Relaxed structures from a DFT study of Mg on Si's site in HfSiO4 (I41/amd)

They can include metastable forms and reference structures, such as a clean host or a free molecule. Learned potentials proposed many of the starting structures, and made any amorphous part.

A periodic cell (Hf42MgO168Si41, charge +3, atomic moments summing to 0.9 μB), relaxed in r2SCAN with forces of up to 0.18 eV/Å left:
252
Lattice="-13.1625 0 5.9708 -6.5812 -13.1625 0 3.2906 3.2906 14.927" pbc="T T T"
O -4.526 -8.193 0.334
Si -3.299 -4.901 0.731
O -6.547 -10.168 1.014
O -6.449 -12.728 1.241
O -3.294 -6.124 1.815
O -3.304 -3.705 1.83
O -9.817 -12.693 1.876
Si -6.589 -4.902 2.232
Hf -3.303 -1.646 2.245
O -6.793 -12.193 2.42
Mg -5.449 -10.165 2.571
O -5.396 -8.2 2.637
O -7.839 -8.133 2.593
O -1.214 -1.653 2.65
O -5.37 -1.605 2.661
O -5.607 -11.939 3.336
O -12.029 -11.507 3.32
O -5.377 -4.952 3.319
O -7.8 -4.94 3.319
Hf -10.082 -11.504 3.708
Si -6.668 -8.198 3.7
Hf -9.885 -4.924 3.727
Hf -3.3 -4.92 3.741
Si -6.594 -1.626 3.732
O -9.88 -9.449 4.129
O -9.876 -7.013 4.135
O -3.304 -7.042 4.116
O -9.885 -2.853 4.15
O -3.301 -2.848 4.138
O -3.295 -0.407 4.144
O -6.576 -9.697 4.378
O -13.179 -9.446 4.808
O -13.178 -7.019 4.811
O -6.586 -2.854 4.801
O -6.605 -0.412 4.818
O -6.619 -7.095 4.859
O -0.094 -0.458 4.861
Hf -13.225 -11.513 5.25
Si -9.863 -8.231 5.213
Hf -13.171 -4.948 5.204
Hf -6.599 -4.914 5.21
Si -9.881 -1.641 5.231
Si -3.299 -1.634 5.223
Hf -6.543 -11.603 5.368
O -8.644 -11.516 5.477
O -17.712 -11.55 5.636
O -11.1 -11.508 5.619
O -11.1 -4.948 5.633
O -8.663 -4.944 5.629
O -4.526 -4.944 5.622
O -2.096 -4.939 5.62
O -15.27 -11.458 5.691
O -15.261 -8.253 6.314
O -8.622 -8.267 6.27
O -4.566 -8.263 6.269
O -11.075 -8.23 6.296
O -8.664 -1.651 6.31
O -2.085 -1.662 6.305
O -11.091 -1.648 6.327
O -4.52 -1.632 6.293
Si -16.509 -11.553 6.721
Si -9.83 -11.514 6.651
Hf -13.147 -8.23 6.695
Si -9.881 -4.957 6.708
Si -3.309 -4.939 6.704
Hf -13.163 -1.753 6.737
Hf -6.586 -1.64 6.715
Hf -6.592 -8.149 6.802
O -13.145 -10.297 7.125
O -6.559 -10.293 7.086
O -13.183 -6.181 7.127
O -6.597 -6.126 7.134
O -13.164 -3.759 7.13
O -6.598 -3.707 7.109
O -6.578 0.438 7.126
O 0.024 0.448 7.166
O -9.811 -10.301 7.736
O -3.224 0.437 7.734
O -16.714 -10.348 7.844
O -9.866 -6.177 7.782
O -3.314 -6.164 7.77
O -9.887 -3.742 7.792
O -3.308 -3.72 7.781
O -9.832 0.419 7.825
Si -13.093 -11.512 8.196
Si -6.553 -11.477 8.235
Hf -9.881 -8.237 8.205
Hf -3.292 -8.225 8.197
Hf -16.403 -8.125 8.178
Si -13.174 -4.977 8.214
Si -6.6 -4.901 8.209
Hf -9.868 -1.696 8.209
Hf -3.296 -1.64 8.195
O -14.39 -8.265 8.621
O -11.953 -8.242 8.607
O -7.796 -8.214 8.625
O -5.379 -8.207 8.627
O -7.801 -1.642 8.62
O -5.371 -1.624 8.611
O -1.216 -1.64 8.616
O -11.953 -1.656 8.65
O -14.323 -11.492 9.273
O -11.893 -11.515 9.275
O -14.397 -4.954 9.281
O -11.957 -4.966 9.284
O -7.816 -4.918 9.284
O -5.382 -4.913 9.274
O -1.194 1.69 9.287
O 1.239 1.691 9.304
Hf -16.251 -11.627 9.731
Hf -9.828 -11.512 9.68
Si -13.16 -8.245 9.697
Si -6.588 -8.209 9.723
Hf -9.885 -4.958 9.704
Hf -3.309 -4.915 9.674
Si -13.178 -1.666 9.724
Si -6.581 -1.63 9.697
Si -0.002 -1.63 9.704
O -16.562 -9.498 10.076
O -9.87 -9.444 10.096
O -9.881 -7.022 10.108
O -3.309 -6.989 10.1
O -9.882 -2.883 10.11
O -3.302 -2.836 10.096
O -9.844 -0.461 10.125
O -3.282 -0.406 10.087
O -13.159 -9.463 10.771
O -6.587 -9.425 10.796
O -13.18 -7.028 10.769
O -6.597 -6.99 10.786
O -13.172 -2.886 10.788
O -6.587 -2.841 10.778
O -6.589 -0.405 10.77
O 0.007 -0.406 10.777
Si -16.501 -8.267 11.169
Si -9.881 -8.234 11.193
Si -3.318 -8.203 11.176
Hf -13.173 -4.957 11.191
Hf -6.605 -4.915 11.182
Si -9.877 -1.685 11.206
Si -3.295 -1.618 11.176
Hf -6.504 1.647 11.226
Hf 0.02 1.663 11.221
O -17.632 -11.551 11.536
O -15.205 -11.534 11.601
O -11.106 -4.947 11.603
O -8.676 -4.937 11.603
O -4.532 -4.889 11.569
O -2.087 -4.881 11.569
O -4.474 1.66 11.608
O -2.051 1.665 11.603
O 2.084 1.694 11.644
O -15.274 -8.268 12.237
O -11.101 -8.236 12.268
O -8.668 -8.224 12.279
O -4.527 -8.204 12.268
O -8.664 -1.657 12.28
O -11.11 -1.647 12.261
O -4.512 -1.603 12.258
O -2.081 -1.612 12.261
Si -3.309 -4.872 12.624
Hf -13.177 -8.232 12.675
Hf -6.603 -8.212 12.689
Si -9.89 -4.935 12.684
Hf -13.179 -1.694 12.712
Hf -6.586 -1.637 12.684
Hf -0.008 -1.631 12.681
Si -9.855 1.638 12.678
Si -3.259 1.675 12.688
O -13.157 -10.302 13.097
O -6.576 -10.278 13.119
O -13.184 -6.164 13.086
O -6.604 -6.146 13.095
O -13.176 -3.737 13.094
O -6.618 -3.706 13.087
O -6.567 0.44 13.101
O 0.005 0.448 13.112
O -16.469 -10.299 13.738
O -3.311 -6.099 13.682
O -3.317 -3.668 13.722
O -9.856 -10.278 13.772
O -9.888 -6.148 13.768
O -9.893 -3.716 13.763
O -9.884 0.429 13.753
O -3.274 0.463 13.771
Hf -3.317 -8.133 14.146
Hf -9.885 -8.211 14.18
Si -13.182 -4.953 14.173
Si -6.633 -4.923 14.159
Hf -9.876 -1.643 14.183
Hf -3.298 -1.584 14.161
Si -6.58 1.652 14.189
Si 0.006 1.665 14.193
O -14.394 -8.227 14.571
O -11.962 -8.221 14.586
O -7.79 -8.21 14.626
O -5.34 -8.221 14.62
O -11.952 -1.644 14.59
O -7.804 -1.623 14.589
O -5.369 -1.628 14.587
O -1.225 -1.62 14.585
O -14.4 -4.938 15.242
O -5.41 -4.909 15.227
O -11.969 -4.937 15.255
O -7.829 -4.938 15.262
O -7.804 1.654 15.261
O -5.367 1.66 15.267
O -1.207 1.682 15.28
O 1.222 1.659 15.28
Hf -3.369 -4.819 15.557
Si -13.183 -8.219 15.662
Si -6.559 -8.208 15.684
Hf -9.906 -4.92 15.666
Si -6.588 -1.621 15.667
Hf -9.86 1.66 15.693
Hf -3.297 1.673 15.676
O -16.465 -9.422 16.069
O -9.91 -9.425 16.092
O -9.915 -6.992 16.093
O -9.881 -2.848 16.083
O -3.293 -2.807 16.059
O -9.879 -0.408 16.091
O -3.292 -0.387 16.096
O -13.192 -7.003 16.744
O -6.601 -2.841 16.745
O -13.188 -9.429 16.754
O -6.542 -7.011 16.794
O -13.17 -2.845 16.754
O -6.585 -0.412 16.757
Hf -13.182 -4.922 17.15
Hf -6.627 -4.896 17.148
Si -9.963 -8.209 17.156
Si -9.881 -1.631 17.162
Hf -6.586 1.658 17.175
O -11.113 -4.93 17.577
O -8.677 -4.939 17.579
O -8.657 1.695 17.609
O -4.518 1.667 17.584
O -15.27 -8.204 18.238
O -11.093 -1.635 18.249
O -8.666 -1.64 18.246
O -11.143 -8.215 18.267
Hf -13.21 -8.216 18.642
Si -9.898 -4.938 18.651
Si -9.866 1.699 18.702
O -13.207 -6.149 19.071
O -13.168 -3.708 19.073
O -6.586 2.881 19.093
O -9.867 0.447 19.755
O -9.872 2.894 19.831
Si -13.186 -4.929 20.142
O -11.947 -1.629 20.565

A periodic cell (Hf16MgO64Si15, charge +3, net moment 1 μB), relaxed in HSE06 with forces of up to 0.51 eV/Å left:
96
Lattice="6.5812 -6.5812 5.9708 6.5812 6.5812 5.9708 -6.5812 -6.5812 5.9708" pbc="T T T"
O 1.19 -1.657 2.693
O -1.227 -1.645 2.65
Si -0.036 -1.656 3.757
Hf 3.431 1.517 3.769
O 3.256 -2.899 4.142
O 3.273 -0.482 4.161
O -0.021 -2.877 4.824
O -0.124 -0.469 4.877
Hf -0.002 -4.931 5.243
Si 3.237 -1.702 5.229
O -4.528 -4.961 5.643
O 2.095 1.601 5.588
O 2.09 -4.962 5.679
O 4.531 -4.957 5.665
O -2.094 -4.892 5.694
O 4.508 1.621 5.653
O 2.034 -1.679 6.313
O 4.454 -1.666 6.291
Hf 6.49 -1.492 6.639
Si -3.332 -4.975 6.727
Si 3.322 -4.954 6.736
Hf -0.031 -1.665 6.744
Si 3.28 1.629 6.723
Hf 6.56 4.897 6.752
O 6.626 -3.604 7.019
O 0 -3.712 7.145
O 6.583 0.493 7.136
O -0.018 -6.13 7.156
O 6.729 -6.126 7.218
O 6.578 2.872 7.166
O -3.235 -6.168 7.821
O 3.341 -6.144 7.848
O 3.352 -3.757 7.844
O 3.256 0.424 7.797
O 3.27 2.843 7.786
O -3.564 -3.78 7.857
Hf -3.32 -8.272 8.205
Hf 3.279 -8.252 8.211
Si -0.019 -4.912 8.207
Hf 3.241 -1.641 8.222
Si 6.579 1.668 8.252
O 6.381 -5.586 8.393
O -1.229 -8.205 8.626
O 1.196 -8.171 8.631
Mg 7.722 -3.582 8.604
O 5.326 -1.559 8.577
O 7.751 -1.617 8.621
O -1.233 -1.649 8.668
O 1.181 -1.619 8.656
O 7.538 -5.361 9.295
O -1.215 -4.876 9.296
O 1.167 -4.922 9.311
O 5.367 1.629 9.322
O 7.796 1.614 9.314
Si -0.018 -8.184 9.699
Hf 3.123 -4.947 9.687
Si -0.014 -1.607 9.748
Si 6.487 -1.615 9.689
Hf 3.281 1.64 9.716
Hf 9.872 1.629 9.714
O 3.262 -9.44 10.112
O 3.284 -7.01 10.14
O 3.268 -2.871 10.113
O 9.737 -2.918 10.096
O 9.859 -0.468 10.105
O 3.281 -0.439 10.137
O 6.579 -3.096 10.382
O -0.011 -9.394 10.765
O -0.05 -6.952 10.762
O -0.007 -2.837 10.807
O 6.534 -0.513 10.845
O -0.018 -0.408 10.853
Hf -0.01 -11.475 11.174
Si 3.252 -8.24 11.203
Hf 0.003 -4.875 11.244
Si 3.279 -1.663 11.204
Si 9.821 -1.691 11.186
Hf 6.614 -5.025 11.328
O 4.511 -4.936 11.467
O 2.078 -4.931 11.612
O 4.455 -8.29 12.31
O 2.034 -8.215 12.281
O 2.075 -1.653 12.299
O 4.518 -1.707 12.252
O 8.606 -1.676 12.263
O 11.046 -1.683 12.258
Si 3.337 -4.927 12.637
Hf 6.559 -1.594 12.764
O 6.569 -6.137 13.148
O 6.587 -3.717 13.068
O 3.347 -6.137 13.723
O 3.334 -3.741 13.735
Hf 3.329 -8.145 14.168
Si 6.577 -4.898 14.203
O 5.364 -4.907 15.267
O 7.783 -4.899 15.27

A periodic cell (Hf16MgO64Si15, charge +2), relaxed in HSE06 with forces of up to 0.53 eV/Å left:
96
Lattice="6.5812 -6.5812 5.9708 6.5812 6.5812 5.9708 -6.5812 -6.5812 5.9708" pbc="T T T"
O -1.226 -1.662 2.655
O 1.194 -1.654 2.694
Si -0.033 -1.641 3.759
Hf 3.388 1.532 3.77
O 3.254 -2.892 4.138
O 3.276 -0.477 4.157
O -0.015 -2.866 4.824
O -0.118 -0.458 4.888
Hf 0.001 -4.92 5.231
Si 3.231 -1.692 5.226
O -4.51 -4.989 5.641
O 4.501 -4.974 5.643
O 2.1 1.623 5.624
O 2.077 -4.952 5.681
O -2.084 -4.878 5.696
O 4.505 1.625 5.652
O 2.027 -1.669 6.312
O 4.437 -1.65 6.29
Hf 6.499 -1.599 6.598
Si -3.324 -4.972 6.728
Si 3.314 -4.946 6.732
Si 3.295 1.638 6.737
Hf 6.567 4.892 6.745
Hf -0.028 -1.649 6.761
O 6.549 -3.574 6.952
O -0.022 -6.118 7.141
O -0.005 -3.699 7.149
O 6.586 0.46 7.129
O 6.579 2.856 7.164
O 6.727 -6.146 7.257
O -3.238 -6.168 7.816
O 3.342 -6.136 7.846
O -3.579 -3.776 7.848
O 3.329 -3.75 7.84
O 3.261 0.433 7.808
O 3.292 2.855 7.795
Hf -3.319 -8.267 8.2
Hf 3.287 -8.245 8.208
Si -0.036 -4.906 8.204
Hf 3.254 -1.633 8.218
Si 6.582 1.634 8.238
O 6.43 -5.73 8.488
Mg 7.606 -3.653 8.465
O -1.233 -8.161 8.582
O 1.2 -8.13 8.598
O 7.757 -1.679 8.62
O 5.314 -1.551 8.595
O -1.233 -1.624 8.678
O 1.183 -1.598 8.668
O -1.239 -4.875 9.283
O 1.158 -4.92 9.304
O 5.372 1.625 9.32
O 7.799 1.612 9.307
O 7.641 -5.335 9.364
Si -0.024 -8.136 9.653
Hf 3.114 -4.938 9.684
Si 6.492 -1.628 9.679
Hf 3.274 1.641 9.723
Hf 9.885 1.627 9.711
Si -0.015 -1.574 9.767
O 3.259 -9.43 10.116
O 3.307 -7.002 10.13
O 3.263 -2.872 10.11
O 9.785 -2.913 10.102
O 9.843 -0.467 10.1
O 3.28 -0.437 10.137
O 6.557 -3.084 10.425
O -0.031 -9.364 10.673
O -0.05 -6.934 10.737
O -0.008 -2.831 10.806
O 6.557 -0.508 10.825
O -0.016 -0.389 10.887
Si 3.269 -8.226 11.202
Hf -0.005 -4.892 11.25
Si 3.277 -1.662 11.197
Si 9.835 -1.687 11.182
Hf -0.01 -11.375 11.267
Hf 6.63 -5.01 11.339
O 4.514 -4.936 11.468
O 2.08 -4.931 11.607
O 4.519 -1.701 12.235
O 4.468 -8.292 12.312
O 2.057 -8.177 12.271
O 2.08 -1.662 12.299
O 8.617 -1.681 12.253
O 11.051 -1.669 12.264
Si 3.339 -4.93 12.635
Hf 6.563 -1.588 12.728
O 6.588 -3.702 13.082
O 6.573 -6.118 13.162
O 3.352 -6.138 13.723
O 3.338 -3.737 13.727
Hf 3.314 -8.158 14.17
Si 6.581 -4.881 14.228
O 5.361 -4.886 15.275
O 7.797 -4.869 15.278

A periodic cell (Hf16MgO64Si15, charge +1, net moment 1 μB), relaxed in HSE06 with forces of up to 0.15 eV/Å left:
96
Lattice="6.5812 -6.5812 5.9708 6.5812 6.5812 5.9708 -6.5812 -6.5812 5.9708" pbc="T T T"
O -1.232 -1.712 2.663
O 1.183 -1.596 2.659
Si -0.028 -1.614 3.745
Hf 3.302 1.574 3.878
O 3.253 -2.88 4.126
O 3.28 -0.472 4.176
O 0.011 -2.839 4.816
O -0.08 -0.427 4.856
Hf 0.013 -4.91 5.231
Si 3.237 -1.689 5.228
O 4.469 -4.965 5.604
O -4.54 -5.008 5.699
O -2.091 -4.901 5.682
O 2.066 -4.919 5.668
O 4.556 1.623 5.703
O 2.156 1.627 5.825
O 2.045 -1.672 6.324
O 4.446 -1.646 6.29
Hf 6.5 -1.611 6.58
Si -3.306 -4.98 6.744
Si 3.299 -4.941 6.717
Hf -0.018 -1.636 6.741
Hf 6.556 4.874 6.735
Si 3.393 1.634 6.829
O 6.487 -3.579 6.866
O -0.025 -6.122 7.119
O -0.022 -3.699 7.144
O 6.611 0.435 7.148
O 6.369 -6.141 7.169
O 6.591 2.841 7.151
O -3.271 -6.162 7.835
O 3.275 -6.143 7.814
O 3.346 -3.754 7.833
O -3.516 -3.743 7.808
O 3.367 0.421 7.879
O 3.376 2.857 7.87
Hf -3.312 -8.236 8.2
Hf 3.283 -8.241 8.216
Si -0.053 -4.918 8.2
Mg 7.648 -3.825 8.242
Hf 3.274 -1.645 8.231
Si 6.596 1.63 8.235
O 5.895 -5.691 8.294
O -1.234 -8.154 8.564
O 1.206 -8.132 8.574
O 7.767 -1.833 8.644
O 5.339 -1.607 8.612
O -1.219 -1.617 8.659
O 1.199 -1.621 8.661
O -1.237 -4.893 9.291
O 1.169 -4.921 9.285
O 5.395 1.639 9.328
O 7.82 1.639 9.289
Si -0.019 -8.138 9.621
O 7.873 -5.019 9.603
Hf 3.137 -4.949 9.675
Si -0.004 -1.593 9.748
Si 6.52 -1.65 9.7
Hf 9.889 1.641 9.682
Hf 3.294 1.639 9.759
O 3.301 -7.011 10.117
O 3.264 -2.876 10.114
O 9.894 -2.876 10.123
O 3.268 -0.444 10.149
O 9.827 -0.447 10.094
O 3.233 -9.437 10.151
O -0.024 -9.372 10.63
O -0.033 -6.95 10.728
O 6.483 -2.918 10.715
O -0.006 -2.843 10.795
O 6.601 -0.447 10.772
O -0.008 -0.408 10.858
Hf -0.038 -11.397 11.21
Si 3.265 -8.219 11.21
Hf 0.011 -4.907 11.219
Si 3.263 -1.666 11.202
Si 9.857 -1.66 11.188
Hf 6.747 -4.962 11.295
O 4.545 -4.943 11.441
O 2.105 -4.938 11.594
O 4.476 -8.268 12.3
O 2.055 -8.167 12.283
O 2.06 -1.663 12.293
O 4.49 -1.653 12.251
O 8.64 -1.683 12.252
O 11.061 -1.641 12.277
Si 3.38 -4.932 12.614
Hf 6.56 -1.625 12.668
O 6.602 -6.135 13.15
O 6.609 -3.702 13.122
O 3.363 -6.139 13.712
O 3.36 -3.73 13.706
Hf 3.323 -8.179 14.182
Si 6.609 -4.907 14.214
O 5.378 -4.914 15.258
O 7.819 -4.906 15.28

A periodic cell (Hf16MgO64Si15, charge -2), relaxed in HSE06:
96
Lattice="6.5812 -6.5812 5.9708 6.5812 6.5812 5.9708 -6.5812 -6.5812 5.9708" pbc="T T T"
O -1.217 -1.624 2.66
O 1.218 -1.623 2.661
Si 0 -1.639 3.723
Hf 3.239 1.645 3.793
O 3.29 -2.856 4.153
O 3.31 -0.441 4.152
O 0.001 -2.867 4.79
O 0 -0.462 4.835
Hf 0 -4.937 5.224
Si 3.291 -1.645 5.225
O -4.475 -4.937 5.615
O 4.475 -4.936 5.614
O -2.069 -4.936 5.66
O 2.07 -4.937 5.659
O 4.521 1.645 5.668
O 2.094 1.645 5.763
O 2.08 -1.646 6.296
O 4.496 -1.628 6.298
Si -3.297 -4.937 6.727
Si 3.298 -4.936 6.727
Hf 6.582 -1.698 6.656
Hf 0 -1.647 6.699
Hf 6.582 4.988 6.657
Si 3.331 1.645 6.768
O 6.58 -6.237 6.909
O 6.582 -3.635 6.909
O 0.001 -6.144 7.121
O 0.001 -3.729 7.121
O 6.582 0.429 7.143
O 6.582 2.861 7.143
O -3.312 -6.154 7.789
O 3.313 -6.154 7.789
O -3.313 -3.719 7.789
O 3.313 -3.719 7.789
O 3.34 0.425 7.832
O 3.34 2.865 7.832
Hf -3.305 -8.213 8.209
Hf 3.306 -8.213 8.211
Si 0 -4.936 8.213
Mg 6.582 -4.936 8.21
Hf 3.305 -1.66 8.211
Si 6.582 1.645 8.207
O -1.22 -8.178 8.588
O 1.221 -8.178 8.588
O -1.22 -1.695 8.588
O 1.22 -1.695 8.588
O 5.364 -1.669 8.631
O 7.799 -1.668 8.631
O -1.215 -4.936 9.277
O 1.216 -4.936 9.277
O 5.374 1.645 9.299
O 7.789 1.645 9.299
O 5.281 -4.936 9.51
O 7.882 -4.938 9.511
Si 0 -8.187 9.652
Si 0 -1.686 9.653
Si 6.582 -1.652 9.694
Hf 3.292 1.645 9.721
Hf 9.871 1.645 9.72
Hf 3.343 -4.936 9.765
O 3.292 -9.438 10.124
O 3.273 -7.022 10.123
O 3.272 -2.851 10.123
O 9.89 -2.851 10.123
O 3.292 -0.435 10.124
O 9.872 -0.435 10.124
O 0 -9.424 10.657
O 0.001 -0.449 10.658
O 0 -6.997 10.752
O 0 -2.876 10.752
O 6.582 -2.83 10.805
O 6.581 -0.425 10.761
Hf 0 -11.517 11.217
Si 3.291 -8.227 11.195
Hf 0.001 -4.936 11.196
Hf 6.581 -4.937 11.173
Si 3.291 -1.646 11.195
Si 9.873 -1.646 11.196
O 2.061 -4.937 11.639
O 4.488 -4.937 11.734
O 2.086 -8.208 12.268
O 4.502 -8.228 12.267
O 2.086 -1.664 12.268
O 11.077 -1.664 12.268
O 4.502 -1.645 12.267
O 8.662 -1.645 12.267
Si 3.251 -4.937 12.739
Hf 6.581 -1.645 12.67
O 6.582 -6.167 13.128
O 6.582 -3.705 13.127
O 3.242 -6.157 13.803
O 3.242 -3.716 13.802
Hf 3.276 -8.241 14.18
Si 6.582 -4.936 14.181
O 5.35 -4.936 15.234
O 7.813 -4.936 15.234

A periodic cell (Hf16MgO64Si15, charge -1, net moment 1 μB), relaxed in HSE06 with forces of up to 0.18 eV/Å left:
96
Lattice="6.5812 -6.5812 5.9708 6.5812 6.5812 5.9708 -6.5812 -6.5812 5.9708" pbc="T T T"
O -1.207 -1.636 2.642
O 1.209 -1.635 2.643
Si 0.001 -1.639 3.725
Hf 3.245 1.64 3.798
O 3.305 -2.869 4.161
O 3.301 -0.451 4.15
O 0.001 -2.869 4.787
O 0.001 -0.464 4.835
Hf 0.001 -4.931 5.233
Si 3.29 -1.652 5.229
O -4.517 -4.993 5.646
O 4.519 -4.993 5.647
O -2.089 -4.932 5.653
O 2.091 -4.932 5.652
O 4.53 1.641 5.669
O 2.098 1.642 5.761
O 2.08 -1.654 6.305
O 4.5 -1.625 6.294
Hf 6.582 -1.672 6.647
Si -3.306 -4.944 6.732
Si 3.308 -4.944 6.731
Hf 0.001 -1.643 6.709
Hf 6.582 4.833 6.671
O 6.582 -3.625 6.842
Si 3.335 1.642 6.766
O 6.582 -6.227 7.019
O 0.001 -6.134 7.109
O 0.001 -3.721 7.122
O 6.582 0.419 7.141
O 6.582 2.831 7.147
O -3.317 -6.159 7.795
O 3.319 -6.159 7.795
O -3.322 -3.722 7.788
O 3.324 -3.722 7.788
O 3.342 0.426 7.836
O 3.353 2.864 7.83
Hf -3.296 -8.215 8.214
Hf 3.297 -8.215 8.215
Si 0.001 -4.932 8.207
Hf 3.302 -1.663 8.212
Si 6.582 1.613 8.221
Mg 6.582 -4.759 8.253
O -1.22 -8.159 8.572
O 1.221 -8.16 8.572
O -1.216 -1.666 8.611
O 1.218 -1.666 8.611
O 5.368 -1.68 8.623
O 7.797 -1.68 8.623
O -1.213 -4.939 9.275
O 1.214 -4.939 9.275
O 5.374 1.636 9.303
O 7.79 1.636 9.303
O 5.275 -4.942 9.511
O 7.888 -4.942 9.511
Si 0.001 -8.165 9.627
Si 0.001 -1.648 9.68
Si 6.582 -1.649 9.69
Hf 3.299 1.635 9.718
Hf 9.865 1.635 9.717
Hf 3.337 -4.941 9.769
O 3.278 -9.45 10.131
O 3.282 -7.032 10.121
O 3.259 -2.854 10.127
O 9.906 -2.854 10.127
O 3.294 -0.436 10.123
O 9.87 -0.436 10.123
O 0.001 -9.412 10.614
O 0.001 -6.997 10.746
O 0.001 -0.437 10.733
O 0.001 -2.871 10.763
O 6.582 -2.832 10.796
O 6.582 -0.422 10.757
Hf 0.001 -11.442 11.138
Si 3.293 -8.233 11.199
Hf 0.001 -4.957 11.171
Hf 6.582 -4.944 11.177
Si 3.282 -1.645 11.195
Si 9.882 -1.645 11.195
O 2.053 -4.94 11.64
O 4.485 -4.939 11.732
O 2.083 -8.207 12.265
O 4.503 -8.235 12.275
O 4.49 -1.65 12.268
O 8.674 -1.651 12.268
O 2.065 -1.64 12.267
O 11.099 -1.64 12.267
Si 3.248 -4.939 12.737
Hf 6.582 -1.637 12.651
O 6.582 -6.161 13.12
O 6.582 -3.696 13.115
O 3.241 -6.155 13.807
O 3.229 -3.717 13.801
Hf 3.281 -8.244 14.182
Si 6.582 -4.926 14.16
O 5.358 -4.923 15.229
O 7.807 -4.923 15.229

A periodic cell (Hf16MgO64Si15, net moment 2 μB), relaxed in HSE06 with forces of up to 0.21 eV/Å left:
96
Lattice="6.5812 -6.5812 5.9708 6.5812 6.5812 5.9708 -6.5812 -6.5812 5.9708" pbc="T T T"
O -1.203 -1.629 2.644
O 1.21 -1.621 2.635
Si 0.007 -1.631 3.721
Hf 3.389 1.636 3.781
O 3.311 -2.856 4.161
O 3.274 -0.432 4.151
O -0.002 -2.85 4.794
O 0.06 -0.43 4.811
Hf -0.006 -4.933 5.225
Si 3.291 -1.644 5.231
O -4.509 -4.995 5.642
O 4.529 -4.996 5.665
O -2.087 -4.937 5.656
O 2.094 -4.931 5.657
O 2.086 1.642 5.676
O 4.52 1.64 5.656
O 2.085 -1.664 6.309
O 4.505 -1.609 6.289
Hf 6.592 -1.654 6.628
Si -3.306 -4.943 6.729
Si 3.307 -4.95 6.737
Hf 0.011 -1.649 6.719
Si 3.294 1.641 6.735
Hf 6.589 4.845 6.668
O 6.619 -3.613 6.825
O 6.577 -6.211 7.037
O 0.01 -6.134 7.104
O 0.01 -3.722 7.121
O 6.583 0.429 7.142
O 6.585 2.836 7.149
O 3.323 -6.16 7.805
O -3.319 -6.146 7.816
O -3.307 -3.732 7.804
O 3.355 -3.732 7.801
O 3.311 0.428 7.809
O 3.321 2.857 7.804
Hf -3.289 -8.228 8.209
Hf 3.298 -8.224 8.215
Si 0.027 -4.934 8.195
Mg 6.372 -4.715 8.212
Hf 3.305 -1.659 8.21
Si 6.578 1.621 8.225
O 1.22 -8.154 8.565
O -1.221 -8.138 8.572
O -1.213 -1.674 8.618
O 1.218 -1.664 8.614
O 5.377 -1.708 8.618
O 7.805 -1.678 8.612
O -1.189 -4.94 9.271
O 1.216 -4.937 9.279
O 5.367 1.636 9.299
O 7.779 1.637 9.316
O 7.862 -4.927 9.388
Si 0.003 -8.16 9.623
O 5.261 -4.981 9.589
Si 6.595 -1.663 9.68
Si 0.004 -1.648 9.686
Hf 3.293 1.633 9.705
Hf 9.862 1.634 9.735
Hf 3.301 -4.949 9.789
O 3.289 -9.454 10.124
O 3.278 -7.034 10.125
O 3.255 -2.861 10.13
O 9.883 -2.875 10.125
O 3.308 -0.44 10.113
O 9.877 -0.45 10.126
O 0.002 -9.408 10.606
O 0.005 -6.986 10.741
O 6.643 -2.887 10.749
O 0.003 -0.44 10.746
O 0.004 -2.874 10.764
O 6.577 -0.452 10.762
Hf 0.014 -11.438 11.126
Si 3.303 -8.239 11.195
Hf 0.014 -4.949 11.194
Si 9.883 -1.658 11.196
Si 3.29 -1.647 11.19
Hf 6.502 -4.952 11.265
O 2.048 -4.942 11.65
O 4.47 -4.938 11.783
O 2.097 -8.211 12.265
O 4.518 -8.224 12.268
O 4.503 -1.668 12.259
O 8.674 -1.655 12.265
O 11.1 -1.655 12.266
O 2.077 -1.63 12.269
Hf 6.592 -1.635 12.659
Si 3.222 -4.939 12.766
O 6.571 -6.156 13.131
O 6.568 -3.701 13.122
O 3.217 -6.154 13.826
O 3.203 -3.717 13.819
Hf 3.288 -8.234 14.175
Si 6.57 -4.924 14.182
O 5.346 -4.926 15.241
O 7.801 -4.927 15.232
